Calculated properties

ZrSiS (space group P4/nmm), -0.5% isotropic strain within the (001) plane
functional: DFT-LDA
calculated bandgap: 0.00 eV
measured: unstrained ZrSiS (tetragonal layered, P4/nmm): band gap 0 eV (metallic, no gap)

LiNO3 (space group R-3c), ε_[11-20] = +1%, uniaxial
functional: PBEsol+D3(BJ)
calculated bandgap: 3.06 eV

ZnS (space group P3m1)
functional: r2SCAN meta-GGA
calculated min. direct gap: 2.529 eV
measured: ZnS (sphalerite, F-43m): band gap 3.8 eV (p-type)

Na2WO4 (space group Cmcm)
functional: DFT-LDA
calculated min. direct gap: 4.585 eV

NaTlCr4O8 (space group Pmmn)
functional: r2SCAN meta-GGA
highest spin moment of any atom: 2.870 μ_B

Ti3Cr2Al2C3 (space group R-3m)
functional: DFT (PBE)
cell parameter a: 3.000 Å
c-axis length: 46.62 Å

hcp Rh, ε_[0001] = -1%, uniaxial
functional: PET-OMAD-S (machine-learned potential)
mean atomic volume: 13.4 Å^3/atom
measured: unstrained Rh (Fm-3m): volume 13.75 Å³/atom (diffraction)

AgInTe2 (space group R3m), under biaxial strain of -2.4% in the (11-20) plane, other dimensions fixed
functional: DFT (PBEsol)
mean density of states in a window of roughly ±0.2 eV centred on EF: 0.461 states/eV per atom
mean Fermi velocity ⟨vF⟩: 6.489 10⁵ m/s
strain energy: 10.89 meV per atom
average in-plane stress (tensile positive): -2.997 GPa

In2Ga3PSb4 (space group R3m)
functional: WC
mean atomic volume: 29.8 Å^3/atom

Ga4Sb3P (space group P-43m)
functional: DFT (PBEsol)
mean atomic volume: 26.3 Å^3/atom

CdZn5SeTe5 (space group P3m1)
functional: Stillinger-Weber (force field)
lowest zone-center optical phonon frequency (negative if imaginary): 29.18 cm-1

NbZrN2 (space group P-6m2)
functional: DFT (PBEsol)
mean density of states in a window of roughly ±0.2 eV centred on EF: 0.377 states/eV per atom
isotropically averaged Drude plasma energy: 4.281 eV
ωp (basal plane): 3.564 eV
Drude plasma frequency for light polarized along c: 5.439 eV
product of resistivity and electron mean free path, averaged over directions: 12.84 10⁻¹⁶ Ω m²
ρλ figure of merit for basal-plane transport: 18.17 10⁻¹⁶ Ω m²

BaFe2PSb (space group I4mm), in the BaFe2PAs lattice
functional: DFT (PBEsol)
mean density of states in a window of roughly ±0.2 eV centred on EF: 0.640 states/eV per atom

GePb7C7Sn (space group P3m1)
functional: DFT (PBE)
mean atomic volume: 20.3 Å^3/atom

Ag3Cu5O4 (space group C2)
functional: r2SCAN meta-GGA
mean atomic volume: 14.8 Å^3/atom

AuAlNI (space group R3m)
functional: DFT-LDA
remark: doubtful: it relaxed to a cell whose proportions differ from the given one's by over 8%
mean atomic volume: 18.7 Å^3/atom

CoIrAl2 (space group P4/mmm)
functional: DFT (PBEsol)
magnetic moment per atom: 0.04 μB per atom

InAl2P3 (space group P3m1), at 2 gigapascals
functional: DFT (PBE)
remark: without LO-TO splitting
highest optical phonon frequency at Γ: 442 cm-1

TaMoSe2Te2 (space group P3m1), -1.2% isotropic strain within the (0001) plane
functional: rev-vdW-DF2
cell parameter a: 3.448 Å
c-axis length: 13.57 Å
ρ: 8.202 g/cm^3
nearest-neighbor distance averaged over all atoms: 2.633 Å
d_min(Te–first shell): 2.728 Å
longest Te bond length in the first coordination shell: 2.788 Å

TiGe (space group Fm-3m)
functional: DFT (PBEsol)
formation energy: -0.53 eV per atom

Ba2SrTi3O9 (space group Pm)
functional: r2SCAN meta-GGA
cell parameter a: 3.995 Å
length of lattice vector b: 3.957 Å
c-axis length: 11.99 Å
ρ: 5.696 g/cm^3
nearest-neighbor distance averaged over all atoms: 2.075 Å
β (conventional cell): 90.17 °

ordered InP0.75As0.25 (space group R-3m), -1.6% isotropic strain within the (10-10) plane
functional: DFT (PBE)
mean atomic volume: 21.9 Å^3/atom

ordered Ga0.5Al0.5N (space group P3m1), under biaxial strain of +1.6% in the (0001) plane, other dimensions fixed
functional: DFT (PBEsol)
conduction-band effective mass: 0.23 m0

Zn2HfSnO6 (space group R3), +1.5% shear strain between [0001] and [11-20]
functional: HSE06@PBE
calculated min. direct gap: 4.275 eV

In5Ga3P3Sb5 (space group Pm)
functional: DFT (PBEsol)
mean atomic volume: 28.7 Å^3/atom

InGa2PBi2 (space group I-4m2)
functional: MACE-MPA-0 (machine-learned potential)
remark: doubtful: it relaxed to a cell whose proportions differ from the given one's by over 8%
bulk modulus K: 43 GPa

Mg4SiGe3N8 (space group P1)
functional: MACE-MPA-0 (machine-learned potential)
formation energy: -0.72 eV per atom

ordered In0.5Ga0.5N (space group P3m1), +1.2% shear, axes [0001] and [1-100]
functional: PW91
harmonic mean of the directional hole effective masses: 0.168 m0

Re2Pt2SnSb (space group R3m), on the lattice of Mn2Pt2SnSb
functional: SCAN
calculated bandgap: 0.00 eV

LaAlSc2O6 (space group P-3m1)
functional: r2SCAN meta-GGA
conduction-band effective mass: 0.86 m0

Ga3InO6 (space group R3)
functional: PW91
remark: doubtful: it includes the strain energy of another functional's geometry
formation energy: -1.76 eV per atom

beta-quartz GeO2 (space group P6222)
functional: DFT-LDA
calculated min. direct gap: 3.600 eV
measured: GeO2 (rutile, P42/mnm): band gap 4.68 eV (10 K, optical absorption)